tetragonal Ge9Si (space group I-4m2, no. 119) (+1.2% shear, axes [001] and [100]) was studied in Tersoff (force field) (remark: without LO-TO splitting), where its top optical phonon equals 433 cm⁻¹.
orthorhombic Pb2Cs2Br3I3 (space group Pmmm, no. 47) was studied in SevenNet-0 (machine-learned potential) (remark: without LO-TO splitting), where its top optical phonon equals 103 cm⁻¹.
Within DFT (PBEsol), tetragonal PdCo2Fe (space group P4/mmm, no. 123) (remark: without LO-TO splitting) is found to have a top optical phonon of 263 cm⁻¹.
MgPt2 (space group Fd-3m) (on the lattice of NaPt2) was studied in DFT (PBE) (remark: without LO-TO splitting), where its top optical phonon equals 238 cm⁻¹.
Within PET-MAD-S 1.6 (machine-learned potential), a free-standing 2D crystal of Zr3Hf2S10 (under an in-plane biaxial strain of -1.2%) (remark: without LO-TO splitting) is found to have a top optical phonon of 343 cm⁻¹.
Within WC, GaBNP (space group P3m1) (remark: without LO-TO splitting) is found to have a top optical phonon of 906 cm⁻¹.
tetragonal Ti2SnPb3O9 (space group P4mm, no. 99) was studied in SevenNet-l3i5 (machine-learned potential) (remark: without LO-TO splitting), where its top optical phonon equals 884 cm⁻¹.
monoclinic GaInCu2O4 (space group P2/m, no. 10) (-3% strain along [100], no Poisson relaxation) was studied in PET-MAD-S 1.6 (machine-learned potential) (remark: without LO-TO splitting), where its top optical phonon equals 710 cm⁻¹.
Within PET-MAD-S 1.6 (machine-learned potential), tetragonal Ag2Li2SeTe (space group P4mm, no. 99) (remark: without LO-TO splitting) is found to have a top optical phonon of 283 cm⁻¹.
rhombohedral NbTa2N3 (space group R32, no. 155) (-0.8% biaxial strain parallel to (10-10)) was studied in SevenNet-l3i5 (machine-learned potential) (remark: without LO-TO splitting), where its top optical phonon equals 583 cm⁻¹.
orthorhombic NbTaP2 (space group Imm2, no. 44) (+2.4% biaxial strain parallel to (010)) was studied in DFT (PBE) (remark: without LO-TO splitting), where its top optical phonon equals 378 cm⁻¹.
Within PET-MAD-S 1.6 (machine-learned potential), rhombohedral Ga4BAs2Sb3 (space group R3m, no. 160) (remark: without LO-TO splitting) is found to have a top optical phonon of 588 cm⁻¹.
A free-standing 2D crystal of Sb2SeTe2 was studied in DFT (PBE) (remark: without LO-TO splitting), where its top optical phonon equals 178 cm⁻¹.
Within rigid-ion Morse (force field), orthorhombic SnMnCaO4 (space group Imma, no. 74) (remark: without LO-TO splitting) is found to have a top optical phonon of 758 cm⁻¹.
triclinic SnSi2GeO8 (space group P1, no. 1) was studied in r2SCAN meta-GGA (remark: without LO-TO splitting), where its top optical phonon equals 1152 cm⁻¹.
cubic PtZrSi (space group F-43m, no. 216) (-1.5% biaxial strain parallel to (001)) was studied in DFT (PBE) (remark: without LO-TO splitting), where its top optical phonon equals 272 cm⁻¹.
Within DFT (PBEsol), a sheet of CrCl3 (+2% biaxial strain in its plane) (remark: without LO-TO splitting) is found to have a top optical phonon of 370 cm⁻¹.
Within PET-MAD-S 1.6 (machine-learned potential), tetragonal GeSi3 (space group P-4m2, no. 115) ((100) plane strained biaxially by +2%, remaining dimensions unchanged) (remark: without LO-TO splitting) is found to have a top optical phonon of 473 cm⁻¹. When Si0.75Ge0.25 (diamond-type random alloy, Fd-3m) is measured, the highest zone-centre phonon is 502 cm⁻¹ (film, 300 K, Raman scattering).
trigonal Al2GaN3 (space group P3m1, no. 156) (+3% strain along [0001], no Poisson relaxation) was studied in DFT (PBEsol) (remark: without LO-TO splitting), where its top optical phonon equals 733 cm⁻¹.
cubic Al3BAs4 (space group P-43m, no. 215) was studied in r2SCAN+D4 (remark: without LO-TO splitting), where its top optical phonon equals 527 cm⁻¹.
gamma-TiAl (space group P4/mmm) was studied in SevenNet-0 (machine-learned potential) (remark: without LO-TO splitting), where its top optical phonon equals 256 cm⁻¹.
SnGePb3 (space group Cm) was studied in PET-OMat-S (machine-learned potential) (remark: without LO-TO splitting), where its top optical phonon equals 211 cm⁻¹.
tetragonal InTe (indium monotelluride) (space group I4/mcm, no. 140) was studied in DFT-LDA (remark: without LO-TO splitting), where its top optical phonon equals 188 cm⁻¹.
trigonal Cd2CaP2 (space group P-3m1, no. 164) was studied in PET-OMAD-S (machine-learned potential) (remark: without LO-TO splitting), where its top optical phonon equals 249 cm⁻¹.